{"compound": "Al₂RuWTi", "space_group": "I4mm", "system": "uniaxial strain ∥ [100]: +2%", "method": "DFT (r2SCAN)", "cell length c [angstrom]": 15.13, "crystal density [g cm⁻³]": 8.664, "mean distance to the closest neighbouring atom [angstrom]": 2.638, "d_min(W–first shell) [angstrom]": 2.673, "d_max from W to its first coordination shell [angstrom]": 3.189, "⟨ε⊥⟩ [%]": -0.773}
{"compound": "β-tridymite SiO₂", "space_group": "P6₃/mmc", "method": "non-SCC DFTB (tight binding)", "atomic volume [Å³ per atom]": 16, "observed": "volume 15.23 Å³/atom (diffraction)"}
{"compound": "InGa₅N₆", "space_group": "P3m1", "system": "biaxially strained by +1% in the (0001) plane", "method": "DFT (r2SCAN)", "cell length a [angstrom]": 3.270, "cell length c [angstrom]": 15.83, "crystal density [g cm⁻³]": 6.201, "mean distance to the closest neighbouring atom [angstrom]": 1.961, "d_min(N–first shell) [angstrom]": 1.927, "d_max from N to its first coordination shell [angstrom]": 2.182}
{"compound": "In2GaSb3", "space_group": "I-4m2", "system": "+3% biaxial strain in the (001) plane", "method": "DFT (PBE)", "atomic volume [Å³ per atom]": 35}